Formula & Space group & System & Method & Result & experimental value \\
\hline
Ge7Si3 & R3m & - & SevenNet-l3i5 (machine-learned potential) & elastic stiffness constant C44 31.30 GPa; polycrystalline Poisson's ratio ν (Hill average) 0.294; Vickers hardness predicted by an empirical model 5.138 GPa; polycrystalline P-wave velocity 5.179 km s⁻¹; transverse wave speed cT in a polycrystalline solid 2.796 km s⁻¹; Debye temperature from elastic constants 328.6 K & - \\
GeSi₂C₃ & P6₃mc & cell parameters taken from SnSi₂C₃ & PET-OMat-S (machine-learned potential) & elastic stiffness constant C44 125.9 GPa; polycrystalline Poisson's ratio ν (Hill average) 0.062; polycrystalline P-wave velocity 9.083 km s⁻¹; transverse wave speed cT in a polycrystalline solid 6.206 km s⁻¹; Debye temperature from elastic constants 869.9 K & - \\
Li3Mg5 & P3m1 & - & PET-OMat-S (machine-learned potential) & elastic stiffness constant C44 12.70 GPa & - \\
Al₂NP & P3m1 & - & r²SCAN & elastic stiffness constant C44 58.00 GPa & - \\
InSbNAs & P3m1 & - & PET-OMat-S (machine-learned potential) & elastic stiffness constant C44 19.35 GPa; polycrystalline Poisson's ratio ν (Hill average) 0.410; polycrystalline P-wave velocity 3.608 km s⁻¹; transverse wave speed cT in a polycrystalline solid 1.409 km s⁻¹; Debye temperature from elastic constants 166.3 K & - \\
HfGeN₂ & P4/mmm & - & PET-OMAD-S (machine-learned potential) & elastic stiffness constant C44 57.38 GPa; polycrystalline Poisson's ratio ν (Hill average) 0.303; polycrystalline P-wave velocity 5.833 km s⁻¹; transverse wave speed cT in a polycrystalline solid 3.103 km s⁻¹; Debye temperature from elastic constants 457.9 K & - \\
YInN2 & P4/mmm & - & MACE-MPA-0 (machine-learned potential) & elastic stiffness constant C44 85.98 GPa; polycrystalline Poisson's ratio ν (Hill average) 0.244; polycrystalline P-wave velocity 6.272 km s⁻¹; transverse wave speed cT in a polycrystalline solid 3.649 km s⁻¹; Debye temperature from elastic constants 500.0 K & - \\
Al₂Ta₃C₃Si₂ & R3m & - & PET-OMAD-S (machine-learned potential) & elastic stiffness constant C44 85.98 GPa; polycrystalline Poisson's ratio ν (Hill average) 0.271; polycrystalline P-wave velocity 5.830 km s⁻¹; transverse wave speed cT in a polycrystalline solid 3.269 km s⁻¹; Debye temperature from elastic constants 464.2 K & - \\
InPb2N & P63/mmc & - & MACE-MPA-0 (machine-learned potential) & elastic stiffness constant C44 5.70 GPa; polycrystalline Poisson's ratio ν (Hill average) 0.362; polycrystalline P-wave velocity 2.296 km s⁻¹; transverse wave speed cT in a polycrystalline solid 1.067 km s⁻¹; Debye temperature from elastic constants 123.3 K & - \\
Sc3Ga3WO12 & R3 & - & PET-OMAD-S (machine-learned potential) & elastic stiffness constant C44 69.44 GPa; polycrystalline Poisson's ratio ν (Hill average) 0.355; polycrystalline P-wave velocity 5.932 km s⁻¹; transverse wave speed cT in a polycrystalline solid 2.815 km s⁻¹; Debye temperature from elastic constants 426.9 K & - \\
Ni₅Te₈ & P3̄m1 & - & PET-OMat-S (machine-learned potential) & elastic stiffness constant C44 27.32 GPa & - \\
CaSrNb2O6 & P4/mmm & - & MACE-MPA-0 (machine-learned potential) & elastic stiffness constant C44 41.51 GPa; polycrystalline Poisson's ratio ν (Hill average) 0.333; polycrystalline P-wave velocity 7.318 km s⁻¹; transverse wave speed cT in a polycrystalline solid 3.662 km s⁻¹; Debye temperature from elastic constants 515.4 K & - \\
wurtzite CdSe & P6₃mc & - & MACE-MPA-0+D3(BJ) (machine-learned potential) & elastic stiffness constant C44 9.58 GPa; polycrystalline Poisson's ratio ν (Hill average) 0.379; polycrystalline P-wave velocity 3.296 km s⁻¹; transverse wave speed cT in a polycrystalline solid 1.453 km s⁻¹; Debye temperature from elastic constants 159.0 K & C44 = 13.4 GPa, Poisson's ratio = 0.37, longitudinal speed of sound = 3.57 km/s (single crystal, low temperature, resonant Brillouin scattering), transverse speed of sound = 1.622 km/s (polycrystal, 295 K, ultrasonic pulse-echo), Debye temperature = 181 K \\
CsLaMoO5 & P4/nmm & - & PET-MAD-S 1.6 (machine-learned potential) & elastic stiffness constant C44 2.68 GPa; polycrystalline Poisson's ratio ν (Hill average) 0.361 & - \\
ZnCuFeMo & P4mm & - & PET-OMat-S (machine-learned potential) & elastic stiffness constant C44 104.3 GPa; polycrystalline Poisson's ratio ν (Hill average) 0.334; polycrystalline P-wave velocity 5.171 km s⁻¹; transverse wave speed cT in a polycrystalline solid 2.584 km s⁻¹; Debye temperature from elastic constants 363.9 K & - \\
LaScAl2O6 & R3 & - & MACE-MPA-0+D3(BJ) (machine-learned potential) & elastic stiffness constant C44 94.59 GPa; polycrystalline Poisson's ratio ν (Hill average) 0.256; polycrystalline P-wave velocity 7.888 km s⁻¹; transverse wave speed cT in a polycrystalline solid 4.521 km s⁻¹; Debye temperature from elastic constants 683.5 K & - \\